| Crystal | Space group | Theory | Density [g/cm³] | Mean distance to the nearest neighbour [Å] | Lattice constant a [Å] | Lattice constant c [Å] | Shortest distance from Si to another atom [Å] | measured |
|---|---|---|---|---|---|---|---|---|
| stishovite (SiO2) | P42/mnm | r2SCAN | 4.266 | 1.762 | 4.183 | 2.673 | 1.762 | density 4.287 g/cm³ (stishovite, calculated from cell), a = 4.176, c = 2.664 Å (polycrystal, X-ray diffraction) |